DFT results

Crystal  Space group  Case  observed  Functional  Volume per atom [Å³ per atom]
BiFeS3  R3m  at 8 GPa  -  GGA-PBEsol  17
WMo2N3  Cmc21  at 5 GPa  -  PET-MAD-S 1.6 (machine-learned potential)  10
SnSi2O6  C2  +0.5% uniaxial strain along [100]  -  rigid-ion Morse (force field)  15
Fe3Co3Mg2C2  P4mm  +1% uniaxial strain along [110]  -  GGA-PBEsol  11
Pd4Ni3  R-3m  spins ferromagnetic  -  GGA-PBEsol  13
wurtzite AlAs  -  -  AlAs (F-43m): volume 22.67 Å³/atom (diffraction)  MACE-MPA-0 (machine-learned potential)  24
Mg3SbBi  P3m1  -  -  PBE+D3(BJ)  26
Ge3C  P3m1  -  -  MACE-MPA-0 (machine-learned potential)  17